Simulation summary

DFT-r2SCAN run on CuAgIn5Sn in P4mm, at 0.5 GPa finished: ΔV/V_0 = -0.988 %
GLLB-SC run on GeSi5 in Imm2, +3.6% shear strain between [100] and [001] finished: effective mass of electrons = 0.29 m0
DFT-r2SCAN run on NbMoCSi in R3m finished: formation enthalpy = -0.2 eV atom⁻¹
r2SCAN+SOC run on cubic SrSnO3 in Pm-3m, at 5 GPa finished: average volume per atom = 13 Å³/atom [observed: SrSnO3 (Pnma) at ambient pressure: volume = 13.13 Å³/atom (diffraction)]
DFT (LDA) run on ScSbSe2Te in R3m, +0.75% uniaxial strain along [1-100] finished: average volume per atom = 26 Å³/atom
GW (G0W0@PBE) run on CsCl-type NaBr finished: theoretical minimum direct band gap = 5.962 eV [observed: NaBr (Fm-3m): band gap = 7.1 eV]
optB88-vdW run on scheelite-type AgTcO4 in I41/a, +3% uniaxial strain along [001] finished: theoretical energy band gap = 1.5 eV
r2SCANh run on ZnCdCu2F8 in Cccm finished: maximum atom-resolved spin moment = 0.807 μ_B